At the r2SCANh level, Sr16Ca7AlVW7O48 (P1) shows a theoretical electronic band gap of 3.65 eV.
According to hybrid DFT (HSE06), GdIn17As6Se36 (P1) has a theoretical electronic band gap of 1.14 eV.
At the hybrid DFT (HSE06) level, LiAgZn4Al2O8 (P2_1/c) shows a theoretical electronic band gap of 2.80 eV.
As measured, BiRhO3 (Pnma) has a band gap of 1.3 eV (powder, diffuse reflectance). According to hybrid DFT (HSE06), BiRhO3 (Pnma) has a theoretical electronic band gap of 1.71 eV.
According to r2SCAN+rVV10, SrMgSbCl (P4/nmm) has a theoretical electronic band gap of 1.62 eV.
At the hybrid DFT (HSE06) level, Ti6Ga2O (Fm-3m) shows a theoretical electronic band gap of 0.31 eV.
In experiments on YN (Fm-3m), the band gap is 1.5 eV. According to hybrid DFT (HSE06), B1 YN has a theoretical electronic band gap of 1.08 eV.
According to hybrid DFT (HSE06), ordered Na0.5Li0.5Mg2Ga0.5Al0.5Te4 (P-42m) has a theoretical electronic band gap of 2.82 eV.
According to r2SCAN+rVV10, ordered Na3Sr0.5Ca0.5BiO5 (C2) has a theoretical electronic band gap of 1.91 eV.
According to hybrid DFT (HSE06), Sr3Te2Br2 (R-3m) has a theoretical electronic band gap of 3.19 eV.
According to r2SCAN+rVV10, Pb8Tb18WI18 (Cm) (no spin) (remark: 4f levels left out) has a theoretical electronic band gap of 0.00 eV.
According to DFT (r2SCAN), ZrMo3O8 (P-3m1) has a theoretical electronic band gap of 0.82 eV.
At the hybrid DFT (HSE06) level, KDySe2 (R-3m) (remark: 4f levels left out) shows a theoretical electronic band gap of 2.70 eV.
According to hybrid DFT (HSE06), SrLa2O4 (I-42d) has a theoretical electronic band gap of 5.36 eV.
According to r2SCAN+D4, ikunolite (Bi4S3) (R-3m) has a theoretical electronic band gap of 0.00 eV.
According to hybrid DFT (HSE06), Cu2ZnSiO4 (I-42d) has a theoretical electronic band gap of 2.68 eV.
At the DFT (r2SCAN) level, ordered Ta1.5Nb0.5Ni (Fmm2) shows a theoretical electronic band gap of 0.00 eV.
According to hybrid DFT (HSE06), InGaSeS2 (P-3m1) has a theoretical electronic band gap of 1.96 eV.
According to hybrid DFT (HSE06), BiInSe2 (P2_1/m) (remark: without spin-orbit coupling) has a theoretical electronic band gap of 0.29 eV.
According to G0W0 with spin-orbit coupling, Sr7Mg4Cd13As16 (P3m1) has a theoretical electronic band gap of 1.06 eV.
According to hybrid DFT (HSE06), LuAgTe2 (P-42_1m) has a theoretical electronic band gap of 1.41 eV.
According to DD-RSH-CAM with spin-orbit coupling, ZnGa2GeAsP3 (Cmc2_1) has a theoretical electronic band gap of 1.81 eV.
According to hybrid DFT (HSE06), rocksaline MgWN2 has a theoretical electronic band gap of 1.61 eV.
At the hybrid DFT (HSE06) level, HgZn3Si21P3 (P-3m1) shows a theoretical electronic band gap of 0.56 eV.